Calculated properties

1. calcium sulfide (I4/mmm, no. 139), neutral calcium vacancy defect (VCa), under -1.5% of biaxial strain in the (001) plane, 32-atom cell, Ca-rich: MACE-MPA-0+D3(BJ) (machine-learned potential) defect formation energy 6.7 eV
2. Al2CuNi (P4/mmm, no. 123), neutral aluminum on the nickel site (AlNi), 32-atom cell, from the pure elements: GGA-PBE defect formation energy 2.5 eV
3. SiSn (R3m, no. 160), neutral tin vacancy defect (VSn) (next to 1 Si and 3 Sn), 32-atom cell, Si-rich: PET-OMAD-S (machine-learned potential) defect formation energy 1.0 eV
4. InSc3N4 (I4/mmm, no. 139), mercury substituting for indium (HgIn), 1 in 4: DFT-LDA (remark: doubtful: it includes the strain energy of another functional's geometry) substitution energy E_sub 2.9 eV
5. InScSiGeO7 (P1, no. 1): GGA-PBE calculated electronic band gap 3.4 eV
6. 2H-SiC (P63mc), (10-10) surface, 13.3 Å film, hydrogen-capped: r²SCAN calculated minimum direct energy gap 3.418 eV; vs expt.: bulk SiC (3C, F-43m): smallest direct gap = 6.0 eV (298 K)
7. tetragonal strontium hafnate (I4/mcm, no. 140): GGA-PBEsol volume per atom 14 Å³/atom
8. ZrNi2 (Fd-3m), Sc substituting for Zr, 12.5% Sc: GGA-PBEsol DOS within ~0.4 eV of E_F 0.957 states/eV per atom
9. Be2KBO3F2 (R32, no. 155), neutral fluorine vacancy defect (VF), 36-atom cell: B3LYP calculated largest energy gap near the Fermi level 5.601 eV, calculated HOMO-LUMO gap 1.823 eV, total spin moment per cell 1 μ_B, maximum atom-resolved spin moment 0.056 μ_B; vs expt.: undoped Be2KBO3F2 (R32): optical gap = 9.7 eV (7 K, lowest)
10. ZrHf2S6 (C2/m, no. 12): DFT-LDA (remark: doubtful: it includes the strain energy of another functional's geometry) E_form -1.8 eV/atom
11. delafossite copper indium oxide: HSEsol calculated minimum direct energy gap 2.390 eV
12. GeP, sheet: GGA-PBEsol conduction band minimum below the vacuum level 4.1 eV
13. FeB-type titanium monosilicide (001) surface, 12.5 Å film: WC (remark: doubtful: it includes the strain energy of another functional's geometry) surface energy 2.6 J m⁻²
14. HgCd2Te3 (100) surface (I-4m2, no. 119), 7.1 Å film: GGA-PBE ionization energy 5.2 eV
15. TiYGe (P4/nmm, no. 129), neutral hydrogen in an interstitial position (H_i), 24-atom cell, from the pure elements: PET-OMat-S (machine-learned potential) defect formation energy -0.8 eV
16. Mg3ZnO4 (P-6m2), neutral Mg vacancy (site 1 of 2), 32-atom cell, from the pure elements: GGA-PBE defect formation energy 7.7 eV
17. Si2GeN4 (P21/m, no. 11), sulfur substituting for nitrogen (SN) (site 4 of 4), 1 in 16: r²SCAN (remark: doubtful: it includes the strain energy of another functional's geometry) substitution energy E_sub 3.5 eV
18. rocksalt hafnium carbide (001) surface, 9.3 Å film: RPBE DOS within ~0.2 eV of E_F 0.135 states/eV per atom
19. Al4AsSb3 (R3m): PET-OMAD-S (machine-learned potential) elastic stiffness constant C44 25.82 GPa, polycrystalline Poisson's ratio ν (Hill average) 0.272, empirical-model Hv 4.390 GPa, longitudinal sound speed in the polycrystalline material 4.734 km/s, transverse elastic wave velocity in the polycrystal 2.652 km/s, θ_D from elastic constants 291.1 K
20. ZnNiLa (10-10) surface (P-62m, no. 189), 6.3 Å film: GGA-PBE surface energy 1.1 J m⁻²
21. TlInTe5 (I-4): PBE+D3(BJ) directionally averaged hole effective mass (harmonic mean) 0.240 m0, G_Hill 15.27 GPa, Young's modulus (Voigt–Reuss–Hill average) 37.14 GPa, highest phonon frequency at q = 0 for the cell used in the calculation 176.6 1/cm, mixing energy relative to In2Te5 and Tl2Te5 in the I4/m structure 1.068 meV atom⁻¹, polycrystalline Poisson's ratio ν (Hill average) 0.216
22. Ag5Cl3IBr (Imm2, no. 44): GGA-PBEsol average nearest-neighbor distance around Br (CN = 6) 2.849 Å
23. LaRh3B2 (P6/mmm), neutral La-on-Rh antisite, 36-atom cell: r²SCAN average outward breathing displacement of the defect's nearest neighbours 0.303 Å, maximum displacement of a host atom from its unrelaxed position 0.911 Å
24. 2H-molybdenum ditelluride: MACE-MPA-0 (machine-learned potential) (remark: doubtful: it includes the strain energy of another functional's geometry) E_form -0.3 eV/atom; vs expt.: MoTe2 (P21/m): formation enthalpy = -0.2902 eV/atom (powder, 298.15 K, quoted from O'Hare and Hope)